r2SCAN gives MgYbGa$_{4}$ (#187) a lattice constant a of 4.353 Å, a lattice constant c of 6.927 Å, a D$_{calc}$ of 6.957 g/cc, an average distance from each atom to its closest neighbor of 2.689 Å and a shortest nearest-neighbor distance of 2.591 Å. r2SCAN gives tantalum substituting for calcium (Ta$_{Ca}$) (site 2 of 3) in breyite (CaSiO$_{3}$) (#2) (1 in every 6 substituted) a lattice constant a of 6.686 Å, a b of 6.769 Å, a lattice constant c of 9.486 Å and a relative variation of the volume per atom of -0.160 %. r2SCAN+rVV10 gives W2N3 (P63/mmc) a lattice constant a of 2.889 Å and a lattice constant c of 15.37 Å. Experimentally, it has a = 2.89, c = 15.286 Å. HSE06 predicts that BaTiAs$_{2}$O$_{8}$ (#12) has a lattice constant a of 8.473 Å, a b of 5.430 Å and a lattice constant c of 7.847 Å. r2SCAN gives mercury substituting for aluminum (Hg$_{Al}$) in Rh$_{2}$CuAl (#123) (1 in every 8 substituted) a lattice constant a of 4.202 Å, a lattice constant c of 2.985 Å, an average bond length at the dopant site (8 nearest neighbors) of 2.679 Å and a relative variation of the volume per atom of 1.970 %. r2SCAN predicts that tantalum substituting for zirconium (Ta$_{Zr}$) (site 2 of 5) in Hf$_{3}$Zr$_{5}$N$_{8}$ (#156) (x_Ta = 6.67%) has a lattice constant a of 3.161 Å, a lattice constant c of 21.86 Å, an average bond length at the dopant site (6 nearest neighbors) of 2.230 Å and a relative variation of the volume per atom of -0.608 %. r2SCAN predicts that C14 Laves phase CaCd$_{2}$ has a lattice constant a of 5.997 Å and a lattice constant c of 9.589 Å. In experiments on it, a = 5.996, c = 9.654 Å (C14). r2SCAN predicts that gallium substituting for thallium (Ga$_{Tl}$) in YbPdTl (#157) (1 in every 9 substituted) has a lattice constant a of 7.701 Å, a lattice constant c of 3.859 Å, an average bond length at the dopant site (4 nearest neighbors) of 2.652 Å and a relative variation of the volume per atom of -1.464 %.